Calculated properties

| Compound | Symmetry | System | experimental value | Functional | Remark | Atomic volume [Å^3/atom] |
|---|---|---|---|---|---|---|
| Pd2BiTe | P-6m2, No. 187 | +2.4% uniaxial strain along [1-100] | - | r²SCAN | - | 22.3 |
| Ce2CuRuSi2 | P-4m2, No. 115 | - | - | SevenNet-l3i5 (machine-learned potential) | - | 19.3 |
| CTe2 | Pbcn, No. 60 | - | - | r2SCAN+D3(BJ) | - | 34.9 |
| Sc2InGaO6 | R3, No. 146 | R3 order with 67% unlike pairs | - | r²SCAN | - | 12.3 |
| Ga6P4SbAs | C222, No. 21 | - | - | GFN1-xTB (tight binding) | - | 23.7 |
| Cs5CoSO2 | P4/mmm | - | - | LDA+U | - | 32.4 |
| KV2Br6 | P-31m, No. 162 | spins ferromagnetic | - | r²SCAN | - | 31.4 |
| RbSbV2O6 | I-42m, No. 121 | at 9 GPa | - | SevenNet-0 (machine-learned potential) | - | 11.3 |
| AgGaS2 | R-3m | - | AgGaS2 (I-42d): volume 21.15 Å³/atom (diffraction) | PET-OMat-S (machine-learned potential) | - | 18.2 |
| Rb2NaFeBr6 | Fm-3m | - | - | HSE | not the ground state | 32.3 |
| CuCdHgGaTe4 | I-4, No. 82 | - | - | GGA-PBEsol | - | 30.4 |
| BaBiPO6 | P312, No. 149 | - | - | SevenNet-0 (machine-learned potential) | - | 15.1 |
| TaCo2B4 | Immm | - | - | HSE12 | - | 8.2 |
| Co3NiGe4 | C2/m, No. 12 | - | - | HSE12s | - | 12.8 |
| C4Cl3CoO4Ge | R3, No. 146 | at 1 GPa | - | HSE06+D3(BJ) | - | 17.9 |
| Cs4MgCdSn2 | C2/m | - | - | GGA-PBEsol | - | 44.6 |
| C5H11NO5 | Cc, No. 9 | at 6 GPa | C5H11NO5 (Cc) at ambient pressure: volume 8.36 Å³/atom (122 K, diffraction) | HSE06+D3 | - | 6.8 |
| CO2-III | Cmce | - | CO2 (Pa-3): volume 14.82 Å³/atom (150 K, diffraction) | r2SCAN+D3(BJ) | - | 13.6 |
| Rb2SnSeTe | P21/m, No. 11 | - | - | r²SCAN | - | 43.1 |
| Hf4MoSi3 | I4/mcm, No. 140 | +1.6% biaxial strain in the (110) plane | - | SevenNet-0 (machine-learned potential) | - | 17.6 |
| K2TeBr4I2 | C2/m | -1% biaxial strain in the (010) plane | - | HSE | - | 38.9 |
| Sn5SiC4 | Cm, No. 8 | at 8 GPa | - | CHGNet 0.3.0 (machine-learned potential) | - | 16.5 |
| C5H5N3Te | P-1, No. 2 | - | - | r2SCAN+rVV10 | - | 12.0 |
| TiS | P-6m2, No. 187 | +1.6% biaxial strain in the (11-20) plane | unstrained TiS (R-3m): volume 14.86 Å³/atom (diffraction) | r²SCAN | - | 15.2 |
| Nb2NiAl3 | R-3m, No. 166 | - | - | r²SCAN | - | 14.8 |
| Ti3Mo2Cu | P-3m1, No. 164 | - | - | r²SCAN | - | 15.2 |
| CmO2 | Fm-3m | - | - | PBEsol+U | - | 13.4 |
| PtAuAg2 | R-3m | -1.2% uniaxial strain along [0001] | - | PET-MAD-S 1.6 (machine-learned potential) | - | 16.7 |
| C8H4N2 | P21/c, No. 14 | at 3 GPa | C8H4N2 (P21/c) at ambient pressure: volume 11.77 Å³/atom (293 K, diffraction) | rVV10 | - | 9.5 |
| Ti2CrRh | P4/mmm, No. 123 | - | - | GGA-PBEsol | - | 13.8 |
| InMoW2Se3 | P21/m, No. 11 | - | - | SevenNet-0 (machine-learned potential) | - | 22.4 |
| EuPd5 | P6/mmm, No. 191 | +0.5% biaxial strain in the (0001) plane | - | PET-OMat-S (machine-learned potential) | - | 18.8 |